r2SCAN run on HfZrCuZn2Al in Cm finished: mean energy for a set of vacant lattice sites = 1.88 eV
r2SCAN run on anti-Ruddlesden–Popper Ca4As2O, (101) facet finished: surface energy per unit area = 0.8 J/m^2
HSE06 run on L21 TiFe2Si finished: calculated direct band gap = 2.11 eV [expt.: TiFe2Si (full Heusler L2_1, Fm-3m): band gap = 0.4 eV (film, 300 K, optical absorption)]
r2SCANh run on hafnium molybdenum nitride Hf11MoN16 in #81 finished: net spin moment = 0.0 μ_B/atom
r2SCAN run on magnesium beryllium cadmium hydride Mg3Be4CdH16 in #81 finished: net spin moment = 0.0 μ_B/atom
the study of doping limits (r2SCAN+rVV10, against HSE06's band edges) run on Ga2SbS2 in #147 finished: lowest Fermi level attainable by p-type doping, referenced to the VBM = -0.80 eV
HSE06 run on bismuth indium vanadium oxide BiIn16V15O64 in #1 finished: calculated electronic band gap = 3.4 eV
r2SCAN run on Mn-Sn-Bi compound Mn3SnBi in #166 finished: net spin moment = 0.0 μ_B/atom
r2SCAN+rVV10 run on CoTe3 in Pnnm finished: average volume per atom = 24 Å³ per atom
r2SCAN run on cesium samarium magnesium selenide CsSmMgSe3 in #63 finished: mass density = 4.59 g/cm^3, energy relative to the most stable decomposition products = 4 meV/atom
r2SCAN run on SrLaO4 in #8 finished: average volume per atom = 17 Å³ per atom
r2SCAN run on Zr4MoC4N in P63/mmc finished: mass density = 7.12 g/cm^3, energy relative to the most stable decomposition products = 31 meV/atom, atomisation energy per atom = 7.38 eV/atom, electronic density of states at the Fermi level N(E_F) = 0.18 per eV per atom
r2SCAN, against HSE06's band edges run on KTl3Se2O6 in #12, N-on-O substitution (NO) finished: depth of the deepest CTL from the closest band edge = 1.40 eV, acceptor level above the VBM = 1.40 eV, classical barrier for nonradiative carrier capture = 0.76 eV, acceptor-related emission peak energy = 1.51 eV
r2SCAN+rVV10 run on silver bismuth arsenide Ag45Bi30As2 in #2 finished: mass density = 10.12 g/cm^3, energy relative to the most stable decomposition products = 36 meV/atom, atomisation energy per atom = 2.89 eV/atom, electronic density of states at the Fermi level N(E_F) = 0.23 per eV per atom
the study of a defect (r2SCAN+rVV10, against HSE06's band edges, with one trapped carrier's self-interaction removed) run on In3AsSe6 in #2, N-on-Se substitution (NSe) finished: formation energy of the defect with the Fermi level at mid-gap, under growth conditions that favour it = 2.82 eV
HSE06 run on Al7C3N3 in #186 finished: calculated direct band gap = 2.13 eV
r2SCAN run on WLaCaNaO6 in #4 finished: mass density = 5.95 g/cm^3, atomisation energy per atom = 6.18 eV/atom
r2SCAN+rVV10 run on magnesium cadmium beryllium telluride Mg2CdBe2Te5 in #5 finished: mass density = 4.73 g/cm^3, energy relative to the most stable decomposition products = 32 meV/atom, atomisation energy per atom = 3.19 eV/atom
HSE06 run on lithium zirconium nitride Li23Zr12N23 in #146 finished: calculated electronic band gap E_g with SOC included = 1.61 eV
r2SCAN+rVV10 run on Ti-Ru-Sn compound Ti5Ru8Sn3 in #221 finished: enthalpy of formation = -0.7 eV/atom
r2SCAN run on silver magnesium gallium selenide AgMg6GaSe8 in #216 finished: enthalpy of formation = -1.2 eV/atom
r2SCAN+rVV10 run on SiBAsO6 in #4 finished: CB to CB+1 separation ΔE at the CBM k-point = 0.68 eV, closest approach in energy of the top valence band to the next lower band around the VBM = 0.00 eV, minimum eigenvalue of the hole effective-mass tensor = 11.08 m₀, absolute VBM offset between spin channels = 0.00 eV, splitting between the top two valence bands at the VBM = 0.02 eV
r2SCAN run on Ba3CaBe4(CN2)2N4 in P4/nbm finished: net spin moment = 0.0 μ_B/atom
r2SCAN+rVV10 run on ordered InAs0.25P0.75 in #121 finished: enthalpy of formation = -0.4 eV/atom
r2SCAN run on Y27Ge53 in C2 finished: net spin moment = 0.0 μ_B/atom
HSE06 run on thallium titanium oxide Tl2TiO3 in #62 finished: calculated direct band gap = 2.87 eV, calculated electronic band gap E_g with SOC included = 2.73 eV
r2SCAN run on B20 cobalt monosilicide in #198, (210) facet, no spin finished: E_vac − E_F = 4.9 eV [expt.: CoSi (P213): work function = 4.87 eV (polycrystal)]
HSE06 run on zinc technetium nitride Zn4TcN5 in #82 finished: calculated electronic band gap = 2.0 eV
HSEsol run on Rb8WMo8Sb6TeO48 in P1 finished: net spin moment = 0.0 μ_B/atom
r2SCAN run on Na2B5C2N3 in #5 finished: average volume per atom = 11 Å³ per atom
an optimally tuned hybrid (PBE-based) run on cesium copper thorium sulfide Cs2Cu2ThS4 in #12 finished: tuned fraction of short-range exact exchange = 25.2 %, WF spread Ω for the orbital used to tune the hybrid = 0.65 Å²
r2SCAN run on Mg3AsN in P63/mmc finished: average volume per atom = 15 Å³ per atom